ordered ZnS0.875Se0.125 (space group P3m1) was studied in PBEsol, where its computed smallest direct gap equals 1.580 eV. YRhF6 (space group R-3) was studied in r²SCAN, where its computed smallest direct gap equals 2.603 eV. Within DD-RSH-CAM, NaBaLaBr6 (space group P3) is found to have a computed smallest direct gap of 6.471 eV. ordered SbSI0.75Cl0.25 (space group Cm) was studied in GW (G0W0@r2SCAN), where its computed smallest direct gap equals 1.688 eV. Within rVV10, As2SSe2 (space group R-3m) is found to have a computed smallest direct gap of 0.266 eV. Within GW (G0W0@r2SCAN), RbBiSTe (space group R3m) (on the lattice of CsBiSTe) is found to have a computed smallest direct gap of 2.186 eV. Within HSE06, Ba5Ta4O15 (space group P-3m1) (uniaxial strain ∥ [1-100]: +0.8%) is found to have a computed smallest direct gap of 4.659 eV, an energy relative to the unstrained cell of 0.562 meV/atom and a uniaxial stress, positive in tension of 1.559 GPa. antimony(III) oxide (space group P-1) was studied in optB88-vdW, where its computed smallest direct gap equals 3.159 eV. Measurements on Sb2O3 (orthorhombic, Pccn) find an optical gap of 3.3 eV. tin sesquioxide (space group C2/m) (biaxial ε_∥ = +1%, (001) plane) was studied in evGW0@r2SCAN, where its computed smallest direct gap equals 3.364 eV. Within HSE06+D3(BJ), alpha-arsenic selenide (uniaxial strain ∥ [001]: -2%) is found to have a computed smallest direct gap of 1.997 eV, an energy relative to the unstrained cell of 3.091 meV/atom and a uniaxial stress, positive in tension of -2.071 GPa. Experimentally, unstrained As2Se3 (phase not stated) has a smallest direct gap of 2.2 eV (single crystal, optical absorption and photoconduction). Within RS-DDH, β-cristobalite SiO2 (space group I-42d) is found to have a computed smallest direct gap of 10.21 eV. Measurements on SiO2 (P42/mnm) find an optical gap of 8.75 eV (single crystal, 290 K, optical absorption threshold). SnSSe (space group P6_3mc) was studied in r2SCAN+D3(BJ)+SOC, where its computed smallest direct gap equals 1.370 eV. Within r2SCAN50, ordered Ga0.5Al0.5BN2 (space group R3m) (biaxial ε_∥ = -1%, (0001) plane) is found to have a computed smallest direct gap of 8.140 eV. Within HSE06, ordered InP0.5As0.25Sb0.25 (space group P-4m2) is found to have a computed smallest direct gap of 0.521 eV. ordered MgSn0.5Si0.5P2 (space group I-4) was studied in HISS, where its computed smallest direct gap equals 2.608 eV. In3Ga2Al2Sb7 (space group R3m) was studied in PBE0, where its computed smallest direct gap equals 0.973 eV. Within TPSS, CuAl2Se3Br (space group Cm) (on the lattice of CuAl2Se3I) is found to have a computed smallest direct gap of 1.313 eV. Within mBJ, ordered Mg2Ta0.5Nb0.5N3 (space group Cm) (P = 2.5 GPa) is found to have a computed smallest direct gap of 2.556 eV. Within HSE06, Na3VO4 (space group P-43m) is found to have a computed smallest direct gap of 5.726 eV. AlBiSe3 (space group C2/m) was studied in rVV10, where its computed smallest direct gap equals 1.028 eV. ordered Sn0.125Si0.875 (space group P-4m2) (biaxial ε_∥ = -1.2%, (001) plane) was studied in rSCAN, where its computed smallest direct gap equals 0.537 eV. ordered GeS0.5Te0.5 (space group R3m) (P = 6 GPa) was studied in r2SCAN0, where its computed smallest direct gap equals 0.797 eV. Within DD-r2SCANH, Ga2Si2O7 (space group C2/m) is found to have a computed smallest direct gap of 7.338 eV. Within LDA, LiZrRuAs (space group F-43m) is found to have a computed smallest direct gap of 1.530 eV.